Simulation summary

compound; space group; system; theory; remark; result; observed
tetragonal Rb3NiO2; P42/mnm, #136; -; DFT (PBEsol); -; mean atomic volume 23 Å³ per atom; -
orthorhombic Cs2AgNbS4; Fddd, #70; (010)-oriented surface, 10.6 Å film; DFT (PBEsol); -; electron affinity (EA) 3.3 eV; -
monoclinic In3GaAl4As8; Pm, #6; -; vdW-DF2; -; mean atomic volume 28 Å³ per atom; -
SrTiN2; -; film with its surfaces parallel to the (100) planes, about 10 Å thick, with Ge for the outermost Ti; DFT (PBEsol); -; ionisation energy 3.9 eV; -
monoclinic KMo2O2Cl7; C2/c, #15; -; r2SCAN meta-GGA; -; largest atomic spin magnetic moment 0.462 μB; -
rock-salt InN; Fm-3m, #225; Co_i×, 32-atom cell, from the pure elements; r2SCAN+rVV10; -; defect formation energy 4.8 eV; -
rhombohedral InGaSTe; R3m, #160; ultrathin sheet, 1 layer; rVV10; doubtful; electron affinity (EA) 4.9 eV; -
monoclinic LiBaBO3; P21/c, #14; -; HSE06 hybrid DFT; -; "lattice parameter a 6.516 Å; unit-cell parameter b 7.104 Å; unit cell dimension c 7.472 Å; β (conventional cell) 118.4 °"; a = 6.461, b = 7.107, c = 7.403 Å (single crystal, single-crystal X-ray diffraction, on the paper's own axes)
rhombohedral LaYSbBi; R3m, #160; Se_Sb, 1 in 7; r2SCAN+SOC; -; average DOS within approximately ±0.4 eV of the Fermi level 0.171 states/eV per atom; -
cubic SrMoF6; Fm-3m, #225; O_F, 1 in 24; r2SCAN meta-GGA; doubtful: the cells may differ in a second way, such as a distortion that only some of them made, so their differences needn't come from the stated change; average DOS within approximately ±0.4 eV of the Fermi level 0.184 states/eV per atom; -
monoclinic CdHg6SeTe2S4; Cm, #8; -; PET-OMat-S+D3(BJ) (machine-learned potential); -; K_0 46 GPa; -
tetragonal La4Cu2O; I4/mmm, #139; (100)-oriented surface, 4.9 Å film; DFT (PBEsol); -; work function φ 2.6 eV; -
tetragonal BaCuN; P42/mmc, #131; V_N×, 24-atom cell; r2SCAN meta-GGA; -; "mean radial shift ⟨Δr⟩ of the defect's first neighbours (negative if inward) 0.046 Å; largest displacement of a host atom 0.046 Å"; -
TiNbW4N6; Pmm2; P substituting for N (site 1 of 4), 1 in 12; r2SCAN meta-GGA; -; substitution energy 2.2 eV; -
orthorhombic HfZr2Ni4Ge2Si2; Immm, #71; -; HSE06 hybrid DFT; -; mean atomic volume 14 Å³ per atom; -
orthorhombic Cu2Ga6AsP3Te4; Fmm2, #42; -; r2SCAN meta-GGA; -; mean atomic volume 24 Å³ per atom; -
SrCuO2; -; film with its surfaces parallel to the (100) planes, about 9 Å thick, with Zn for the outermost Cu; r2SCAN meta-GGA; -; net spin moment 0.0 μB per atom; -
monoclinic Pd2Te2SeS; P21, #4; V_Pd× (site 1 of 2), 24-atom cell; rVV10; doubtful: it relaxed to a cell whose proportions differ from the given one's by over 8%; average DOS within approximately ±0.4 eV of the Fermi level 0.357 states/eV per atom; -
cubic AgZn4In; F-43m, #216; Ga_Zn, 1 in 16; HSE06 hybrid DFT; doubtful: it includes the strain energy of another functional's geometry; substitution energy 0.2 eV; -
D022 VAl3; -; -; r2SCAN+SOC; -; average DOS within approximately ±0.4 eV of the Fermi level 0.247 states/eV per atom; -
cubic SrCaSi; F-43m, #216; -; DFT (PBEsol); -; average electron effective mass 0.46 m_e; -
monoclinic Ca2HgBr6; C2/m, #12; ultrathin sheet, 3 layers; HSE12s+SOC; -; calculated bandgap energy 3.2 eV; -
InSiO3; P-31m; -; DFT (PBEsol); -; median optical transition energy E_med 8.439 eV; -
CsCl-type RuAl; -; Sb_Al, 6.25% Sb; r2SCAN meta-GGA; -; "lattice parameter a 2.997 Å; average bond length at the dopant site (8 nearest neighbors) 2.612 Å; change in cell volume per atom 1.477 %"; -